Experiment gives LiCl (Fm-3m) a volume of 17.00 Å³/atom (diffraction). When rock-salt LiCl [Fm-3m] is calculated with HSEsol, the volume is 16.1 Å³ per atom.